Computed values

- Mn2Fe3 (space group Fmmm), (010) surface, 3.9 Å film: optB88-vdW (remark: doubtful) computed band gap E_g 0.00 eV
- Nb3Ni8 (space group C2/m, no. 12): DFT (LDA) computed band gap E_g 0.00 eV
- ordered Sn0.5Ge0.5S0.25Se0.75 (space group Pm, no. 6), isolated sheet, thickness 1 layer: PW91 computed band gap E_g 0.84 eV
- Li2TaVO6 (space group R3, no. 146): GW (G0W0 from PBE) computed band gap E_g 4.03 eV
- Zn3F2Br4 (space group I4/mmm, no. 139): DFT-PBEsol computed band gap E_g 1.63 eV
- CdSnP2 chalcopyrite: DFT-r2SCAN computed band gap E_g 0.79 eV; vs experiment: band gap 1.23 eV (77 K, direct, A transition, photoluminescence)
- PbSiGe2 (space group P-4m2, no. 115): TPSS computed band gap E_g 0.00 eV
- ordered Ga0.5Al0.5As0.5Sb0.5 (space group P3m1, no. 156): DFT-HSE06 computed band gap E_g 0.00 eV
- In3Ga3S2Se4 (space group Cm, no. 8): PBEsol+D3(BJ) computed band gap E_g 0.51 eV
- CuSe2(001) surface (space group Pa-3, no. 205), 6.0 Å thick: DFT-PBE computed band gap E_g 0.00 eV; vs experiment: bulk CuSe2 (Pa-3): band gap 0 eV (a metal, no gap)
- La2O2Se(11-20) surface (space group P-3m1, no. 164), 8.1 Å thick: PBE+D3(BJ) computed band gap E_g 2.15 eV
- zinc-blende GaP (space group F-43m), (110) surface, 11.7 Å film: DFT-PBEsol computed band gap E_g 1.07 eV; vs experiment: bulk GaP (cubic, F-43m): band gap 2.26 eV (300 K)
- CdZnSSe (space group R3m), (11-20) surface, 10.0 Å film: DFT-PBEsol computed band gap E_g 1.57 eV; vs experiment: Cd0.5Zn0.5S0.5Se0.5 (wurtzite, P63mc): band gap 2.45 eV (film, 300 K, optical transmission)
- Cd2ZnTe3 (space group I-4m2, no. 119): HSE06@PBE computed band gap E_g 1.38 eV
- SnSi4 (space group C2/m): DFT-PBEsol computed band gap E_g 0.16 eV
- Hf3TiSSe7 (space group Cm), sheet, 1 layer: PBE+D3(BJ) computed band gap E_g 0.37 eV